Simulation summary

Crystal & Space group & Case & Theory & Remark & Result & measured \\
\hline
NaHf(CN$_2$)N & Cmme & - & r2SCAN meta-GGA & - & volume 16.6 A^3/atom & - \\
Cu$_4$Ga$_4$Si$_7$P$_{12}$Se$_4$ & P1 & - & HSE06 hybrid DFT & - & calculated minimum direct band gap 1.99 eV; calculated E$_g$ (with SOC) 1.83 eV; ρ 3.91 g cm⁻³; energy relative to the most stable decomposition products 16 meV atom⁻¹ & - \\
LiNb$_{13}$O$_{33}$ & C2/m & - & r2SCAN meta-GGA & - & net magnetization 0.00 μB/atom & - \\
ThHO & F$\bar{4}$3m & - & r2SCAN meta-GGA & the magnetic order is undecided & max. atomic moment 0.10 μB; μ_0M_s 0.14 T; modulus of the electron spin polarization P(E$_F$) 23 % & - \\
TiO2 & R-3 & - & HSE06+D3 & - & volume 12.0 A^3/atom & TiO2 (P42/mnm): volume 10.39 Å³/atom (300 K, diffraction) \\
Mg$_2$HfTiO$_6$ & R3 & - & r2SCAN meta-GGA & - & shear modulus of elasticity 87 GPa; Young modulus 222 GPa & - \\
monoclinic CaGa$_2$O$_4$ & - & - & HSE06 hybrid DFT & - & calculated minimum direct band gap 4.71 eV; calculated E$_g$ (with SOC) 4.71 eV & - \\
HfMo$_6$S$_8$ & P$\bar{1}$ & - & r2SCAN meta-GGA & - & E$_f$ -0.97 eV atom⁻¹ & - \\
LaAg$_2$O$_4$ & C2/c & - & r2SCAN meta-GGA & - & max. atomic moment 0.38 μB; μ_0M_s 0.00 T; energetic preference for ferromagnetism over the lowest-lying alternative ordering -7 meV per magnetic atom & - \\
SiO$_2$ & P2$_1$2$_1$2$_1$ & - & r2SCAN meta-GGA & - & E$_f$ -3.01 eV atom⁻¹ & SiO2 (alpha, P3121): formation enthalpy -910.94 kJ/mol (298 K) \\
LiNi$_2$Sn & Fm$\bar{3}$m & (311)-oriented surface, without spin polarization & r2SCAN meta-GGA & - & work function 4.13 eV & - \\
Tm$_{26}$S$_{33}$ & Cm & wavelength: 633, thickness: 10 & r2SCAN meta-GGA & - & lowest of the three principal plasma energies 0.42 eV; second-largest principal plasma energy ħω_p as a fraction of the largest 0.98; spectral width of the transparent region above the lowest plasmon frequency 1.22 eV; R(633 nm) 21 %; plasmonic figure of merit −ε′/ε″ at 633 nm 0.20; lightness L* 35 & - \\
NbVO$_4$ & P2$_1$2$_1$2 & - & r2SCANh & - & calculated electronic band gap 1.25 eV & - \\
Tl$_2$GeCl$_6$ & Fm$\bar{3}$m & - & r2SCAN+rVV10 & - & shear modulus of elasticity 12 GPa; Young modulus 31 GPa & - \\
YBi$_7$Au$_4$O$_{18}$ & P1 & - & r2SCAN meta-GGA & - & high-frequency dielectric constant ε$_∞$ (r2SCAN) 6.24 & - \\
GaGe$_4$As & P3m1 & - & HSE06 hybrid DFT & - & calculated minimum direct band gap 0.98 eV & - \\
Mg$_5$PdSi & P4/mmm & - & r2SCAN meta-GGA & - & bandwidth of hyperbolic dispersion 0.00 eV; metric chroma (C*) 8; lightness L* 76; a* value 3; colour coordinate b* -7; lowest of the three principal plasma energies 4.12 eV & - \\
Ca3Mg6Sn2Si3 & P63/m & - & r2SCAN meta-GGA & - & volume 23.4 A^3/atom & - \\
MgZnSi$_2$As$_4$ & I$\bar{4}$ & - & r2SCAN meta-GGA & - & shear modulus of elasticity 39 GPa; Young modulus 98 GPa & - \\
α-SnO & P4/nmm & - & r2SCAN+U & - & net magnetization 0.00 μB/atom & - \\
TaBeB & C2/m & (201)-oriented surface & r2SCAN meta-GGA & - & γ$_{surf}$ 3.52 J/m^2 & - \\
Ti2Ta & P6/mmm & - & r2SCAN meta-GGA & - & shear modulus of elasticity 50 GPa; Young modulus 135 GPa & - \\
YAg$_2$Zn$_2$(AsO$_4$)$_3$ & I4$_1$/acd & temperature: 300 & r2SCAN meta-GGA & - & κ$_{ph}$ ∥ c (300 K, BTE, r2SCAN) 2.13 W m-1 K-1 & - \\
SbAsTe3 & C2/m & - & r2SCAN+rVV10 & - & calculated minimum direct band gap 0.43 eV & - \\
Ba$_2$CuO$_3$ & Immm & - & r2SCAN+U with independent particles and r2SCAN+U's gap & - & variation of the optical absorption onset with polarisation 1.28 eV; IPA optical dielectric constant 5.84; α at λ = 589 nm 9.26 per μm & - \\
Ni$_3$Ge$_2$ & P$\bar{6}$m2 & - & r2SCAN meta-GGA & - & ρ 8.37 g cm⁻³; energy relative to the most stable decomposition products 48 meV atom⁻¹; atomisation energy per atom 4.57 eV atom⁻¹; density of states at the Fermi energy 0.43 per eV per atom & - \\
SiC & Cmc2$_1$ & - & r2SCAN meta-GGA & - & volume 10.4 A^3/atom & SiC (R3m): volume 10.35 Å³/atom (diffraction) \\
Na2InAlSn4 & P21 & (011) surface & r2SCAN+rVV10 & may be polar & γ$_{surf}$ 0.69 J/m^2 & - \\
Mg$_2$NiAl$_3$ & P6$_3$/mmc & - & DFT (PBEsol) & - & net magnetization 0.00 μB/atom & - \\
CuCrO$_4$ & Cmcm & - & r2SCAN+U & - & shear modulus of elasticity 40 GPa; Young modulus 104 GPa & - \\
Li$_2$VHO$_2$ & P$\bar{3}$m1 & - & r2SCAN meta-GGA & - & ρ 3.14 g cm⁻³; energy relative to the most stable decomposition products 27 meV atom⁻¹; atomisation energy per atom 4.49 eV atom⁻¹ & - \\
CaPb2SnSe4 & P4/mmm & - & r2SCAN+rVV10 & - & E$_f$ -1.02 eV atom⁻¹ & - \\